monoclinic Bi2MgO4 (C2/m, #12) by HSE06 hybrid DFT -> computed electronic band gap 3.23 eV
tetragonal Cd5OS4 (I-4, #82) by HSE06 hybrid DFT -> computed electronic band gap 1.72 eV
monoclinic AuCu12O16P3 (Cm, #8) by HSE06 hybrid DFT -> computed electronic band gap 0.39 eV
cubic Pb2Rb2Te3 (I213, #199) by HSE06 hybrid DFT -> computed electronic band gap 1.73 eV
tetragonal Cu2MgSiTe4 (I-4, #82) by HSE06 hybrid DFT -> computed electronic band gap 1.37 eV
rhombohedral N3SY4 (R-3m, #166) by r2SCAN meta-GGA -> computed electronic band gap 0.00 eV
rhombohedral bismuth selenide (R-3m, #166) by HSE06 hybrid DFT -> computed electronic band gap 0.68 eV; vs experiment: band gap 0.22 eV (rhombohedral tetradymite, 10 K, luminescence)
cubic AlIr2Nb (Fm-3m, #225) by r2SCAN meta-GGA -> computed electronic band gap 0.00 eV